Simulation summary

When TaIrSn (F-43m) is calculated with HSE, the calculated minimum direct energy gap is 2.33 eV. As measured, it has a smallest direct gap of 2.4 eV (powder, diffuse reflectance).
When ZnBe$_2$N$_2$ (R$\bar{3}$m) is calculated with HSE, the calculated minimum direct energy gap is 2.88 eV.
We ran r2SCAN+rVV10 on gadolinium oxyhydroxide (Pmn2$_1$) and found that its calculated minimum direct energy gap is 4.30 eV.
We ran HSE on osmium tetraphosphide (P2$_1$/c) and found that its calculated minimum direct energy gap is 2.16 eV. Measurements on OsP4 (h, triclinic, P-1) find a band gap of 0.6 eV (powder, 450 to 500 K, thermal gap, twice the resistivity activation energy, resistivity vs temperature).